First-principles data

[rSCAN] Li2GeMoO6 in R-3, #148, under an applied pressure of 8 GPa: electron effective mass = 1.56 electron masses
[DFT (LDA)] MoO3 in Cmcm (remark: doubtful: it includes the strain energy of another functional's geometry): formation energy = -2.17 eV per atom; vs experiment: MoO3 (Pnma): formation enthalpy = -753.6 kJ/mol
[DFT-PBE] Zr2HfSnTe8, ultrathin sheet, strained +0.8% along both in-plane axes: mean distance to the nearest neighbour = 2.909 Å, height between the outermost atoms = 3.547 Å, shortest distance from Sn to its first shell of neighbours = 3.043 Å, longest distance from Sn to its first shell of neighbours = 3.062 Å
[DFT-PBE] Pb5CdS4Se2 in C2/m, #12: volume = 27.1 Å³ per atom
[GFN1-xTB (tight binding)] SiGe in P3m1: volume = 23.2 Å³ per atom
[DFT-PBEsol] spinel trisilicon tetranitride: lattice constant a = 7.745 Å, density = 4.011 g/cm³, mean distance to the nearest neighbour = 1.806 Å; vs experiment: a = 7.734 Å (γ (cubic spinel), synchrotron radiation), density = 4 g/cm³ (cubic spinel, X-ray density, X-ray diffraction)
[DFT-PBEsol] GeIn2S2Te2 in I-4m2, #119, keeping the GeBi2S2Te2 lattice: mean distance to the nearest neighbour = 2.768 Å, mean distance from the In site to its 6 nearest neighbours = 2.908 Å
[DFT (LDA)] HfPtSi in F-43m, #216, under an applied pressure of 16 GPa: volume = 16.8 Å³ per atom; vs experiment: HfPtSi (Pnma) at ambient pressure: volume = 15.91 Å³/atom (diffraction)